| Compound | Space group | Case | Theory | Result | measured |
|---|---|---|---|---|---|
| Ru₂CO | No. 187 | - | DFT-PBEsol | lattice parameter a 2.779 Å; cell parameter along the c axis 11.96 Å; mass per unit volume 9.554 g/cm³; mean nearest-neighbour distance 2.093 Å | - |
| KCrH₃ (potassium chromium hydride) | No. 221 | - | DFT-PBEsol | lattice parameter a 3.845 Å; mass per unit volume 2.748 g/cm³; mean nearest-neighbour distance 2.082 Å | - |
| CuAu-I ordered InGaAs2 | P-4m2 | +0.75% biaxial strain in the (001) plane | DFT-PBE | lattice parameter a 4.246 Å; cell parameter along the c axis 5.953 Å; mass per unit volume 5.174 g/cm³; mean nearest-neighbour distance 2.562 Å; shortest Ga–X distance (X in the first shell) 2.529 Å; maximum first-shell bond length around gallium 2.529 Å | - |
| PtSSe | C2/m | -1.6% biaxial strain in the (001) plane | PBE+D3(BJ) | lattice parameter a 11.21 Å; unit-cell parameter b 3.616 Å; cell parameter along the c axis 6.391 Å; mass per unit volume 9.446 g/cm³; mean nearest-neighbour distance 2.430 Å; shortest Se–X distance (X in the first shell) 2.492 Å | - |
| InAlN₂ (indium aluminum nitride) | No. 8 | -1.5% [010] uniaxial strain | DFT-PBEsol | lattice parameter a 12.17 Å; unit-cell parameter b 3.257 Å; cell parameter along the c axis 5.801 Å; mass per unit volume 5.545 g/cm³; mean nearest-neighbour distance 1.955 Å; shortest Al–X distance (X in the first shell) 1.868 Å | - |
| PtNi₃ intermetallic | No. 12 | spin-unpolarized | DFT-PBE | lattice parameter a 16.71 Å; unit-cell parameter b 2.648 Å; cell parameter along the c axis 4.408 Å; mass per unit volume 12.66 g/cm³; mean nearest-neighbour distance 2.544 Å | - |
| DyFe₆Au₂Ga₄ intermetallic | No. 71 | - | DFT-PBE | lattice parameter a 5.108 Å; unit-cell parameter b 8.544 Å; cell parameter along the c axis 8.857 Å | - |
| Ni4AlAs3 | P-6m2 | -0.5% uniaxial strain along [0001] | DFT-PBEsol | lattice parameter a 3.617 Å; cell parameter along the c axis 9.699 Å; mass per unit volume 7.353 g/cm³; mean nearest-neighbour distance 2.385 Å; shortest Ni–X distance (X in the first shell) 2.358 Å; maximum first-shell bond length around nickel 2.466 Å | - |
| PbSi5Ge4C2 | Cm | +1.5% biaxial strain in the (001) plane | DFT (r2SCAN) | lattice parameter a 16.67 Å; unit-cell parameter b 3.790 Å; cell parameter along the c axis 7.445 Å; mass per unit volume 4.796 g/cm³; mean nearest-neighbour distance 2.152 Å; shortest Pb–X distance (X in the first shell) 2.402 Å | - |
| hexagonal nickel monoselenide | - | - | DFT-PBEsol | lattice parameter a 3.650 Å; cell parameter along the c axis 5.105 Å; mass per unit volume 7.761 g/cm³; mean nearest-neighbour distance 2.464 Å | a = 3.661, c = 5.356 Å (diffraction), density 7.2 g/cm³ (hexagonal, 298 K) |
| CdSnO₂ (cadmium tin oxide) | No. 99 | - | r2SCAN+rVV10 | lattice parameter a 3.884 Å; cell parameter along the c axis 4.410 Å; mass per unit volume 6.568 g/cm³; mean nearest-neighbour distance 2.185 Å | - |
| NbWSi₄ (niobium tungsten silicide) | No. 12 | - | DFT-PBE | lattice parameter a 8.667 Å; unit-cell parameter b 3.256 Å; cell parameter along the c axis 6.517 Å; mass per unit volume 7.575 g/cm³; mean nearest-neighbour distance 2.652 Å; β (conventional cell) 112.0 deg | - |